Computed values

| crystal | symmetry | case | method | remark | result | experiment |
|---|---|---|---|---|---|---|
| Ba3SrNb2O9 | P63/mmc | -1.5% uniaxial strain along [1-100] | DFT-PBEsol | - | a-axis length 5.927 angstrom; unit-cell parameter c 15.95 angstrom; theoretical density 5.623 g/cm3; avg. NN distance r_NN 2.145 angstrom; shortest center-to-vertex distance in the O coordination polyhedron 1.870 angstrom; longest O bond length in the first coordination shell 2.154 angstrom | unstrained Ba3SrNb2O9 (P63/mmc): a = 6.064, c = 15.38 Å (diffraction) |
| SiZrO4 | I-4m2, tetragonal | - | DFT-PBE | - | a-axis length 3.753 angstrom; unit-cell parameter c 9.958 angstrom; theoretical density 4.340 g/cm3; avg. NN distance r_NN 1.845 angstrom; shortest center-to-vertex distance in the O coordination polyhedron 1.752 angstrom; longest O bond length in the first coordination shell 1.899 angstrom | SiZrO4 (zircon, I41/amd): density = 4.669 g/cm³ (at STP) |
| SnTiZr2S8 | C2/m, monoclinic | +2.4% (100) biaxial strain, out-of-plane dimension fixed | DFT-PBE | - | energy difference ΔE with respect to the unstrained lattice 7.022 meV/atom; average in-plane normal stress (+ tensile, − compressive) 1.893 GPa | - |
| Ga3ScN4 | Pm-3m, cubic | +1.5% (110) biaxial strain | SevenNet-l3i5 (machine-learned potential) | - | cell volume per atom 10.6 Å3/atom | - |
| InTi | P4/mmm, tetragonal | - | PW91 | - | softest optical mode frequency at q = 0 (negative if unstable) 160.7 cm-1 | - |
| clausthalite (lead(II) selenide) | - | - | DFT (r2SCAN) | - | Poisson's ratio from the Hill-averaged bulk and shear moduli 0.259; longitudinal sound speed in the polycrystalline material 3.358 km/s; transverse elastic wave velocity in the polycrystal 1.914 km/s; elastic Debye temperature θ_D 205.0 K | Poisson's ratio = 0.29 (rock salt, ultrasonic sound velocity), longitudinal speed of sound = 3220 m/s (NaCl type), transverse speed of sound = 1750 m/s, or 1.75 km/s (300 K, ultrasonic pulse-echo), Debye temperature = 138 K (cubic, single crystal) |
| Ga2PAs | P3m1 | on the lattice of In2PAs | SevenNet-0 (machine-learned potential) | - | softest optical mode frequency at q = 0 (negative if unstable) 52.76 cm-1 | - |
| InAlO3 | C2/m | - | DFT (LDA) | doubtful: it includes the strain energy of another functional's geometry | formation energy per atom -2.50 eV atom⁻¹ | - |
| Ti2WHf2N5 | Imm2, orthorhombic | - | DFT-PBE | - | theoretical density 11.03 g/cm3; avg. NN distance r_NN 2.174 angstrom; a-axis length 3.088 angstrom; unit-cell edge length b 4.419 angstrom; unit-cell parameter c 15.59 angstrom; avg. NN distance at the W site (6 neighbors) 2.202 angstrom | - |
| thallous iodide | F-43m, cubic | - | revPBE | - | harmonic average of the effective mass of holes over crystal directions 1.287 m_e | - |
| chalcopyrite ZnGeAs2 | I-42d | +3% biaxial strain in the (001) plane | DFT (r2SCAN) | - | cell volume per atom 23.2 Å3/atom | unstrained ZnGeAs2 (I-42d): volume = 22.40 Å³/atom (diffraction) |
| AlBNAs | Pmm2, orthorhombic | - | PBE+D3(BJ) | - | N(E) within ~0.2 eV of E_F 0.200 states/eV per atom; Fermi-surface average of v_F 8.256 10⁵ m/s | - |
| Cd6S4SeTe | P3m1, trigonal | - | MS2 | doubtful: it includes the strain energy of another functional's geometry | formation energy per atom -0.55 eV atom⁻¹ | - |
| WNbO4 | Cmmm, orthorhombic | - | LDA (VWN) | - | N(E) within ~0.2 eV of E_F 0.487 states/eV per atom | - |
| Ge9Si | I-4m2, tetragonal | - | DFT-PBE | - | formation energy per atom 0.02 eV atom⁻¹ | - |
| SnTiSr2O6 | P4/m, tetragonal | - | DFT-PBEsol | - | m_e* 0.47 m_e | - |
| AlRu3HfN3 | P-6m2, hexagonal | in the unit cell of HfTi3AlN3 | DFT (r2SCAN) | - | N(E) within ~0.4 eV of E_F 0.468 states/eV per atom | - |
| rock-salt calcium telluride | Fm-3m, cubic | uniaxial strain ε = -2% along [001] | DFT-PBEsol | - | energy difference ΔE with respect to the unstrained lattice 3.928 meV/atom; uniaxial normal stress (compression negative) -2.046 GPa | - |
| TiNb2TaO8 | Pm | -1.6% biaxial strain in the (010) plane | DFT (r2SCAN) | - | longest Ta bond length in the first coordination shell 2.020 angstrom; lattice strain perpendicular to the (010) planes 1.579 % | - |
| WMoSSe3 | Cm | -1.6% biaxial strain in the (100) plane | PBE+D3(BJ) | - | harmonic average of the effective mass of holes over crystal directions 0.965 m_e; energy difference ΔE with respect to the unstrained lattice 7.681 meV/atom; average in-plane normal stress (+ tensile, − compressive) -4.103 GPa | - |
| zinc-blende gallium(III) arsenide | F-43m, cubic | uniaxial strain ε = -3% along [001] | WC | - | cell volume per atom 22.9 Å3/atom | unstrained GaAs (F-43m): volume = 22.59 Å³/atom (diffraction) |
| NiAuAg6In4 | Cm | -1% biaxial strain in the (010) plane | DFT (r2SCAN) | - | cell volume per atom 18.1 Å3/atom | - |
| Sr-122 | I4/mmm, tetragonal | - | DFT-PBE | doubtful | a-axis length 3.968 angstrom; unit-cell parameter c 11.61 angstrom; theoretical density 6.341 g/cm3; avg. NN distance r_NN 2.510 angstrom | a = 3.92, c = 12.36 Å (tetragonal, 298 K), density = 6.098 g/cm³ (ThCr2Si2 type, single crystal, 250 K, single-crystal x-ray diffraction) |
| willemite-II silicon nitride | I-43d, cubic | - | DFT (LDA) | - | ε_∞ (isotropic average) 4.692 | Si3N4 (amorphous): electronic permittivity = 3.8 |